First-principles data

With DFT-HSE06, we obtain for FeAu (space group P4/nmm) a magnetic moment of 1.63 μB/atom.
Calculations on monoclinic Rb$_3$BAs$_2$ (space group C2/c, no. 15) (+5.4% [001]/[010] shear strain) with DFT-r2SCAN yield a mean distance to the nearest neighbour of 2.601 Å, a shortest distance from B to its first shell of neighbours of 1.869 Å and a longest distance from B to its first shell of neighbours of 1.870 Å.
Calculations on tetragonal NaCuC$_2$ (space group P4/mmm, no. 123) (-1% strain applied along the [100] axis) with r²SCAN+D4 yield a volume of 16.7 Å³/atom.
With DFT-PBEsol, we obtain for cubic LiCuSe (space group F-43m, no. 216) a bulk modulus of 65 GPa.
With SCAN, we obtain for rhombohedral Hf$_2$NiAl$_3$ (space group R-3m, no. 166) a volume of 15.8 Å³/atom.
With DFT-PBEsol, we obtain for orthorhombic Li$_2$CdGeSe$_2$Te$_2$ (space group Fmm2, no. 42) (biaxial ε$_∥$ = +1%, (010) plane) a volume of 27.3 Å³/atom.
With DFT-PBEsol, we obtain for Pb5Sb2OTe (space group P4/mmm) (remark: without LO-TO splitting) a highest zone-center phonon of 184 cm-1.
With DFT (LDA), we obtain for PtNi2Zn (space group I-4m2) a density of states within about 0.2 eV of the Fermi level of 1.245 states/eV per atom, a mean Fermi velocity of 2.110 10⁵ m/s, a spin polarisation near the Fermi level of -40.32 % and a largest spin moment on one atom of 0.412 μB.
With r²SCAN+D3(BJ), we obtain for rhombohedral As$_2$SSe$_2$ (space group R-3m, no. 166) (biaxial ε$_∥$ = +3%, (0001) plane) a lowest optical phonon at the zone centre (negative if imaginary) of -61.89 cm⁻¹.
With DFT (LDA), we obtain for cubic CdPtNiPb (space group F-43m, no. 216) a density of states within about 0.2 eV of the Fermi level of 0.489 states/eV per atom, a mean Fermi velocity of 6.107 10⁵ m/s, a shear modulus (Hill average) of 19.37 GPa, a Young's modulus (Hill average) of 55.65 GPa, an elastic constant C11 of 156.5 GPa and an elastic constant C12 of 140.1 GPa.
Calculations on monoclinic CsLiZnS$_2$ (space group C2/c, no. 15) with DFT-r2SCAN yield a formation energy of -1.31 eV/atom.
With PET-OMat-S (machine-learned potential), we obtain for In4Ga2P3As3 (space group P3m1) (at 3 GPa) (remark: without LO-TO splitting) a highest zone-center phonon of 359 cm-1.
Calculations on orthorhombic ordered Nb$_{0.5}$Ta$_{0.5}$W$_2$ (space group Cmmm, no. 65) with DFT (LDA) yield a density of states within about 0.2 eV of the Fermi level of 0.395 states/eV per atom.
Calculations on triclinic InHSe (space group P-1, no. 2) with rVV10 yield a computed band gap of 1.08 eV.
With r²SCAN+D3(BJ), we obtain for monoclinic ordered InGaTe$_{0.5}$S$_{2.5}$ (space group Cm, no. 8) a formation energy of -0.78 eV/atom.
Calculations on ScGa5N6 (space group P3m1) with DFT-HSE06 yield an electron effective mass of 0.22 m_e.
With DFT-r2SCAN, we obtain for trigonal ordered Zr$_{1.5}$Ti$_{0.5}$BiAs (space group P3m1, no. 156) (remark: without LO-TO splitting) a highest zone-center phonon of 268 cm-1.
With r²SCAN0, we obtain for monoclinic CdSbO$_2$I (space group P2$_1$/m, no. 11) a computed smallest direct gap of 3.925 eV.
Calculations on tetragonal ordered Cd$_{0.5}$Zn$_{0.5}$SnAs$_2$ (space group I-4, no. 82) (at a pressure of 1.5 GPa) with DFT-r2SCAN yield a volume of 26.2 Å³/atom.
Calculations on tetragonal Co$_2$HfGa (space group P4/mmm, no. 123) (biaxially strained by +3% in the (001) plane, cell otherwise fixed) with MACE-MPA-0 (machine-learned potential) (remark: without LO-TO splitting) yield a highest zone-center phonon of 169 cm-1.
With vdW-DF2, we obtain for tetragonal ordered CsK$_{0.5}$Rb$_{0.5}$Te (space group P-4m2, no. 115) a volume of 56.5 Å³/atom.
Calculations on CaCuSi3 (space group I4mm) (on the lattice of CaPtSi3) with r²SCAN+SOC yield a density of states within about 0.2 eV of the Fermi level of 0.193 states/eV per atom.
Calculations on tetragonal Cu$_2$CrS$_4$ (space group I-42m, no. 121) with DFT-r2SCAN (remark: doubtful: it includes the strain energy of another functional's geometry) yield a formation energy of -0.46 eV/atom.
With DFT-HSE06, we obtain for Ti4S5Te3 (space group P3m1) (remark: doubtful: it includes the strain energy of another functional's geometry) a formation energy of -1.20 eV/atom.
Calculations on orthorhombic Zn$_2$InNO$_2$ (space group Cmc2$_1$, no. 36) with DFT-r2SCAN yield an electron effective mass of 0.10 m_e.
Calculations on tetragonal LaPt$_5$Al$_2$ (space group I4/mmm, no. 139) with DFT-HSE06 yield a formation energy of -1.16 eV/atom.
Calculations on tetragonal YScAg$_2$ (space group P4/mmm, no. 123) (lattice fixed to that of YScCu$_2$) with DFT-PBEsol yield a density of states within about 0.2 eV of the Fermi level of 0.799 states/eV per atom, a mean Fermi velocity of 4.069 10⁵ m/s, a Drude plasma energy (mean over directions) of 4.974 eV, a Drude plasma energy (in the basal plane) of 5.243 eV, a Drude plasma energy (along c) of 4.386 eV and a resistivity times mean free path, ρλ (mean over directions) of 10.68 10⁻¹⁶ Ω m².
Calculations on CuAgHgSiTe4 (space group I-4) with DFT (LDA) yield a computed band gap of 0.00 eV.
Calculations on Cu2Al3 (space group P-3m1) with PET-OMat-S (machine-learned potential) yield a volume of 14.9 Å³/atom.
With SCAN+rVV10, we obtain for orthorhombic sulfur(IV) oxide (SO$_2$) (space group P2$_1$2$_1$2$_1$, no. 19) a volume of 16.2 Å³/atom. In the lab, SO2 (Aea2) shows a volume of 18.45 Å³/atom (143 K, diffraction).
With DFT-PBEsol, we obtain for monoclinic La$_3$Fe$_2$Au$_2$ (space group C2/m, no. 12) a density of 9.567 g/cm³, a mean distance to the nearest neighbour of 2.649 Å, a lattice constant a of 11.20 Å, a lattice constant b of 3.860 Å, a lattice constant c of 8.130 Å and a β of the conventional cell of 114.3 °.
Calculations on YAu2In (space group Fm-3m) (on the lattice of ZrAu2In) with DFT-PBEsol (remark: doubtful) yield a mean Fermi velocity of 8.452 10⁵ m/s.